* InAl3Sb4 (space group I-42m), +2% biaxial strain in the (100) plane, other dimensions held: DFT-HSE06 calculated minimum vertical band gap 1.308 eV
* rhombohedral BN, -1.5% uniaxial strain along [11-20]: TPSSh calculated minimum vertical band gap 5.709 eV [observed: BN (hexagonal (layered), P63/mmc): smallest direct gap 6.42 eV (film, 300 K, photocurrent excitation spectroscopy)]
* AgInMgTe₃ (space group Cm), on the lattice of MgAgGaTe3: DFT-HSE06 calculated minimum vertical band gap 1.389 eV
* Cd₃HgS₆Zn₂ (space group P3m1): DFT-HSE06 calculated minimum vertical band gap 1.827 eV
* LaLiOSe (space group P4/nmm): DFT-HSE06 calculated minimum vertical band gap 3.700 eV, hole effective mass mh* harmonically averaged over directions 0.619 m₀
* Bi₂O₂Se (space group I4/mmm): LDA (VWN) calculated minimum vertical band gap 1.311 eV
* Al₄As₄GaSb (space group I-4m2): BLYP calculated minimum vertical band gap 0.959 eV
* SrZrF6 (space group Fm-3m): B3LYP calculated minimum vertical band gap 9.531 eV
* SnCl2 (space group C2/m): DD-RSH-CAM calculated minimum vertical band gap 3.765 eV [observed: SnCl2 (Pnma): band gap 3.9 eV]
* Na2PdO3 (space group C2/m): DFT-r2SCAN calculated minimum vertical band gap 1.638 eV
* Pb₅S₂Se₂Te (space group R3m), +2% uniaxial strain along [0001]: DFT-PBEsol (remark: doubtful: the gap is so narrow that the bands may be crossed or inverted) calculated minimum vertical band gap 0.297 eV
* ZnHfN2 (space group R-3m): DFT-HSE06 calculated minimum vertical band gap 3.820 eV